Simulation summary

## GaAgMg₂Ba (space group #107)
PBEsol results
D(E) averaged from about 0.4 eV below to about 0.4 eV above E_F: 0.702 states/eV per atom

## Ti (space group #191), Co on a lattice site (CoTi) (11-fold site), 1/36 substitution
HSE06 results
D(E) averaged from about 0.4 eV below to about 0.4 eV above E_F: 0.625 states/eV per atom

## PtS2 (space group Fd-3m), neutral S vacancy, 24-atom cell
r2SCAN results
calculated largest eigenvalue gap in the neighborhood of the Fermi level: 0.663 eV
calculated energy of the lowest unoccupied state relative to the highest occupied state: 0.663 eV
measured: undoped PtS2 (P-3m1): band gap 0.7 eV (powder, quoted from Hulliger)

## NiFeSe₄ (space group #12), two-dimensional (2D) nanosheet, layer count 2
r2SCAN results
magnetization M: 0.3 μ_B/atom